Simulation summary

* LiLa$_{2}$Cd [No. 225]: DFT-r2SCAN largest atomic moment 0.16 μB, magnetisation 0.07 T, size of the spin polarisation at Fermi level 12 %, lead of parallel spins over the best other order 7 meV per magnetic atom
* Mn3ReO6 [R3]: DFT-r2SCAN density 6.74 g/cm³
* Pd3PtPb2Bi2 [Cm]: DFT-r2SCAN volume 21.2 Å³ per atom
* Re$_{5}$Os$_{2}$B$_{4}$ [No. 166]: DFT-r2SCAN energy of formation -0.20 eV per atom
* Cs$_{3}$RbBr$_{4}$ [No. 229]: r²SCAN+rVV10 volume 37.6 Å³ per atom
* CsCuCd$_{2}$Te$_{3}$ [No. 17]: r²SCAN+rVV10 density 5.56 g/cm³, energy above competing phases 57 meV/atom, cohesive energy 2.75 eV/atom
* Li4Mo3O11 [C2], no spin: DFT-r2SCAN volume 15.1 Å³ per atom
* Bi$_{7}$Te$_{4}$S$_{3}$ [No. 160]: DFT-r2SCAN volume 32.6 Å³ per atom
* BaNiO2 [#122]: r²SCAN+U spin polarisation of a current along its best direction 0.0 %, largest altermagnetic splitting 0.00 eV, mean altermagnetic splitting 0.000 eV, lead of the best altermagnetic order over the best other 0.0 meV per magnetic atom
* CaMn(BO3)2 [R-3], element: Li: the filling of voids (a learned potential's choice of filling) Li atoms taken up per formula unit 1
* GeP$_{2}$ [No. 55], gap: G0W0, wavelength: 589, thickness: 500: r²SCAN with independent particles and G0W0's gap spread of the onset of absorption between polarisations 0.35 eV, absorption coefficient at 589 nm 0.30 per μm, limiting solar efficiency of a film 500 nm thick 15.3 %, electronic permittivity by independent particles 8.76
* CuMn(TeO$_{3}$)$_{2}$ [No. 14]: a test of r²SCAN's magnetic order (no splitting calculated) mean altermagnetic splitting in HSE06 0.000 eV
* BaCuOF2 [P4/mmm]: the learned potential PET-MAD, at its own relaxed structure and not DFT's volume in a learned potential, at its own relaxed structure 13.50 Å³ per atom, formation energy in a learned potential, at its own relaxed structures -2.557 eV per atom, energy above rivals in a learned potential, at its own relaxed structures 261 meV per atom
* TbBe$_{2}$H$_{2}$ [No. 164]: DFT-PBE bulk modulus 83 GPa
* Rb2TcOF4 [Cmc21]: DFT-r2SCAN calculated least direct gap 1.74 eV
* Lu3Ni2TaO9 [Pna21]: r²SCAN+U energy of formation -3.05 eV per atom
* Ba$_{3}$Mn$_{2}$O$_{8}$ [No. 166]: DFT-r2SCAN calculated least direct gap 1.90 eV
* Eu$_{2}$CrTaO$_{6}$ [No. 225]: DFT-HSE06 calculated band gap 1.53 eV
* LaNbO$_{4}$ [No. 141]: DFT-r2SCAN calculated least direct gap 4.79 eV [experiment: LaNbO4 (monoclinic fergusonite, C2/c): band gap = 4.35 eV (powder, UV-vis diffuse reflectance)]
* CmVO$_{4}$ [No. 141], element: Li: DFT-r2SCAN mean binding energy of Li in the voids 1.32 eV per atom, mean voltage on filling with Li 1.32 V, swelling on filling with Li 4.5 %, Li atoms taken up per formula unit 1, energy above rivals once filled with Li 63 meV per atom
* K$_{2}$CuHgI$_{5}$ [No. 9]: r²SCAN+rVV10 net moment 0.00 μB per atom
* Sr$_{3}$SnS [No. 62]: DFT-PBE density 4.01 g/cm³, energy above competing phases 113 meV/atom, cohesive energy 3.34 eV/atom, states at Fermi level 0.05 per eV per atom
* CsAlCl$_{4}$ [No. 82]: PET-MAD, harmonic (on a structure that the potential relaxed and DFT didn't) lowest optical phonon at Γ (negative if imaginary) by a learned potential 41 cm⁻¹, highest phonon at Γ without the LO shift by a learned potential 483 cm⁻¹, lowest phonon among the waves that double the cell (negative if imaginary) by a learned potential 21 cm⁻¹, most imaginary phonon (negative, or 0 if there is none) by a learned potential 0 cm⁻¹, top of the phonon spectrum by a learned potential 517 cm⁻¹, mean phonon frequency by a learned potential 171 cm⁻¹ [experiment: CsAlCl4 (Pnma): highest zone-centre phonon = 503 cm⁻¹ (Raman)]
* FeIrGe [No. 216]: DFT-PBE net moment 1.00 μB per atom
* LuCuS$_{2}$ [No. 62], gap: HSE06, wavelength: 589, thickness: 500: an independent-particle absorption spectrum (r²SCAN+rVV10, shifted to HSE06's gap) Abbe number 10.3
* VOF$_{2}$ [No. 33]: r²SCAN+U volume 12.7 Å³ per atom
* ScTaVB6 [P-6m2], no spin: DFT-r2SCAN volume 8.9 Å³ per atom
* AgCd$_{2}$GaS$_{4}$ [No. 31]: DFT-PBE density 4.57 g/cm³, energy above competing phases 0 meV/atom, cohesive energy 2.95 eV/atom [experiment: density = 4.726 g/cm³ (orthorhombic, X-ray density)]
* Cs$_{2}$NaBr$_{3}$ [No. 47]: G0W0 from r²SCAN, before the exciton calculated band gap by G0W0, before the exciton 6.47 eV
* Zr$_{2}$BeP$_{2}$ [No. 194]: rev-vdW-DF2 density 5.45 g/cm³, energy above competing phases 84 meV/atom, states at Fermi level 0.26 per eV per atom
* SrCa3S4 [Pm-3m]: r²SCAN+rVV10 density 2.90 g/cm³, energy above competing phases 26 meV/atom, cohesive energy 5.07 eV/atom
* RbF·H$_{2}$O [No. 44]: r²SCAN+rVV10 energy of formation -1.78 eV per atom